First-principles data

compound	symmetry	case	theory	remark	result	measured
Hg2GeTe4	I-4	-2% biaxial strain in the (100) plane	DFT-PBEsol	-	volume 31.3 Å³/atom	-
triclinic C10H7N3	P-1	+2.4% biaxial strain parallel to (010)	r²SCAN+D3(BJ)	-	energy relative to the unstrained cell 0.750 meV/atom; mean in-plane stress, positive in tension 0.501 GPa	-
Ta3AgAu2Zn6	Cmmm	-	PET-OMat-S (machine-learned potential)	-	volume 16.1 Å³/atom	-
beta-TaNO	-	under 20 GPa pressure	r²SCAN+SOC	doubtful	hole mass (harmonic mean over directions) 1.290 m_e	-
Co4PtPd2Ni3	P4mm	at 15 GPa	DFT-PBEsol	-	net magnetic moment 0.97 μB/atom	-
rhombohedral Pb7S3SeTe3	R3m	-4.5% biaxial strain parallel to (10-10)	DFT-r2SCAN	-	lattice constant c 72.19 Å; density 8.093 g/cm³; mean distance to the nearest neighbour 2.940 Å; shortest distance from S to its first shell of neighbours 2.798 Å; longest distance from S to its first shell of neighbours 3.422 Å; strain normal to the (10-10) plane 6.270 %	-
trigonal Ta2TiSi3C6	P3m1	-	DFT-PBEsol	-	bulk modulus 205 GPa	-
monoclinic Sc2IrNi2Pt	C2/m	-	DFT-HSE06	-	calculated band gap 0.00 eV	-
rhombohedral Ti4C3	R-3m	-	DFT-HSE06	-	volume 11.4 Å³/atom	-
C9H6FNO3S	P-1	-	HSE06+D3	-	lattice constant a 5.551 Å; lattice constant c 11.41 Å; density 1.668 g/cm³; mean distance to the nearest neighbour 1.211 Å	a = 5.682, b = 7.984, c = 11.594 Å (single crystal, 298 K, single-crystal X-ray diffraction, on the paper's own axes)
diindium monoxide	-	2D sheet	DFT-PBEsol	-	lowest optical phonon at the zone centre (negative if imaginary) 50.27 cm⁻¹	-
HfS2	R-3m	-	r²SCAN+rVV10	-	volume 24.6 Å³/atom	-
tetragonal MnFeCo3Ni3	P4mm	+3.6% biaxial strain parallel to (001)	DFT-PBEsol	-	lattice constant a 3.611 Å; lattice constant c 6.674 Å; density 8.849 g/cm³; mean distance to the nearest neighbour 2.439 Å; shortest distance from Mn to its first shell of neighbours 2.469 Å; longest distance from Mn to its first shell of neighbours 2.553 Å	-
cubic WMo3	Fm-3m	under 5 GPa pressure	DFT-PBEsol	-	bulk modulus 312 GPa	-
cubic Ni4CuIn	F-43m	-	DFT-HSE06	-	calculated band gap 0.00 eV	-
orthorhombic Ca4AgSnN2	Amm2	-	DFT-r2SCAN	-	formation energy -0.80 eV/atom	-